crystal; space group; system; method; result; experiment
MoPt12; Im-3, No. 204; -; PBEsol+DMFT; "largest long-lived d-shell local moment in the paramagnetic state 0.102 μB; maximum equal-time d-shell moment 1.755 μB; quasi-particle mass in units of the bare band mass 1.004"; -
Mg2Sc2Li; I4/mmm, No. 139; +1% biaxial strain in the (100) plane; SevenNet-0 (machine-learned potential); "strain-induced change in total energy 0.382 meV per atom; average in-plane normal stress (+ tensile, − compressive) 0.300 GPa"; -
Y2PdMn3In4; P-4m2, No. 115; -; AM05; magnetic moment 1.11 μB/atom; -
CdAc2O4; I4/mmm; -; sX-LDA; volume 15.9 Å3/atom; -
Ga4AlN2P3; R3m, No. 160; -; LDA; ΔE_f -0.49 eV atom⁻¹; -
PtIrGeSi; Pm; +1.5% biaxial strain in the (010) plane; rev-vdW-DF2; volume 15.9 Å3/atom; -
B4P3As; I-42m; -3% uniaxial strain along [001]; GW (G₀W₀@HSE06); calculated bandgap 1.58 eV; -
Sr2PbO4; I4/mmm; -; RPA@r2SCAN; ΔE_f -2.20 eV atom⁻¹; Sr2PbO4 (Pbam): formation enthalpy -1565 kJ/mol (powder, 298.15 K, isoperibol solution calorimetry in 6M HCl)
ordered Mo0.5W0.5Si2; P4/nmm, No. 129; +2% biaxial strain in the (001) plane, other dimensions held; PBEsol; "mean density of states in a window of roughly ±0.4 eV centred on E_F 0.120 states/eV per atom; strain-induced change in total energy 17.24 meV per atom; average in-plane normal stress (+ tensile, − compressive) 10.05 GPa"; -
Ti2SnO; P63/mmc, No. 194; -; PBEsol+DMFT; "largest long-lived d-shell local moment in the paramagnetic state 0.199 μB; maximum equal-time d-shell moment 1.614 μB; quasi-particle mass in units of the bare band mass 1.273"; -
stannite Cu2ZnSnSe4; -; +4.5% shear strain between [110] and [001]; SG4; "strain-induced change in total energy 4.756 meV per atom; shear component of the stress tensor 1.502 GPa"; -
ZrTaW2C4; C2/m; -; AM05; mean density of states in a window of roughly ±0.2 eV centred on E_F 0.241 states/eV per atom; -
Pd2CuIn; P4/mmm; -; HSE06; "mean density of states in a window of roughly ±0.2 eV centred on E_F 0.169 states/eV per atom; average Fermi velocity 8.797 10⁵ m/s; Hill shear modulus 55.11 GPa; aggregate Young's modulus Y (VRH) 146.2 GPa; C11 190.4 GPa; C12 109.1 GPa"; -
CH4P2Te; P21212; at 0.5 GPa; LDA; mean density of states in a window of roughly ±0.4 eV centred on E_F 0.130 states/eV per atom; -
Zr3N; P6322, No. 182; -; r2SCAN-L; calculated bandgap 0.00 eV; -
Co2CuAl; P4/mmm, No. 123; on the lattice of Ru2CuAl; r2SCAN; "mean density of states in a window of roughly ±0.2 eV centred on E_F 0.550 states/eV per atom; average Fermi velocity 3.673 10⁵ m/s; spin polarisation near the Fermi level -31.41 %; max. atomic spin moment m_s 1.527 μB"; -